Formula & Space group & Case & Theory & Mean atomic volume [A^3/atom] & experimental value \\
\hline
gallium aluminum nitride (GaAlN$_{2}$) & #156 & - & SevenNet-0 (machine-learned potential) & 11.2 & - \\
Cu & Fm-3m & - & r²SCAN & 11.5 & volume 11.81 Å³/atom (diffraction) \\
Tl$_{2}$MnGeTe$_{4}$ & #121 & - & PET-OMat-S (machine-learned potential) & 32.6 & volume 30.70 Å³/atom (175 K, diffraction) \\
scandium aluminum nitride (Sc$_{5}$Al$_{2}$N$_{7}$) & #166 & +3% [11-20] uniaxial strain & PET-OMAD-S+D3(BJ) (machine-learned potential) & 10.3 & - \\
B$_{2}$NP & #160 & - & rev-vdW-DF2 & 8.9 & - \\
Ca$_{4}$Te$_{3}$Se & #221 & - & PBE & 31.2 & - \\
CuAu-ordered InGaP2 & P-4m2 & - & r²SCAN & 22.9 & - \\
ilmenite CdSnO$_{3}$ & - & - & LDA & 12.7 & - \\
magnesium aluminum boride (MgAl$_{3}$B$_{8}$) & #47 & - & PET-MAD-S 1.6 (machine-learned potential) & 8.6 & - \\
cadmium zinc sulfide (CdZnS$_{2}$) & #156 & under biaxial strain of +1% in the (10-10) plane & Stillinger-Weber (force field) & 22.4 & - \\
Sc2ZrAs2S2 & Pmmm & -1.5% biaxial strain in the (010) plane & LDA & 19.7 & - \\
aluminum niobium oxide (AlNbO$_{4}$) & #115 & - & PBE & 10.1 & - \\
zirconium tantalum titanium silicide (ZrTaTi$_{2}$Si$_{4}$) & #25 & pressurized to 9 GPa & PBEsol & 14.5 & - \\
gold sulfide (Au$_{8}$S) & #216 & pressurized to 4 GPa & PBEsol & 18.5 & - \\
Sr-Ag-Hg compound SrAg$_{2}$Hg & #63 & +3.6% [001] uniaxial strain & CHGNet 0.3.0 (machine-learned potential) & 25.3 & - \\
SnSi$_{3}$Ge$_{4}$ & #115 & - & PBEsol & 23.0 & - \\
HfZr$_{2}$Nb$_{2}$C$_{2}$N$_{3}$ & #44 & +2.4% [100] uniaxial strain & PBEsol & 11.6 & - \\
Hf$_{3}$SiO$_{8}$ & #71 & chemically ordered, Immm & r²SCAN & 11.2 & - \\
Cs$_{2}$Cu$_{2}$Cl$_{3}$I$_{3}$ & #8 & - & PBE & 36.2 & - \\
zirconium tungsten carbide (Zr$_{4}$WC$_{5}$) & #166 & under biaxial strain of +1% in the (0001) plane & PET-OMAD-S (machine-learned potential) & 12.2 & - \\
Li-Cu-Al compound Li$_{6}$CuAl & #187 & - & PBEsol & 16.0 & - \\
Hg$_{2}$SeTe & #160 & - & PBE & 33.8 & - \\
GaAlAsSb & #25 & under biaxial strain of -2% in the (001) plane & SevenNet-0+D3(BJ) (machine-learned potential) & 25.2 & - \\
SnSi$_{4}$C$_{5}$ & #8 & - & PET-MAD-S 1.6 (machine-learned potential) & 11.4 & - \\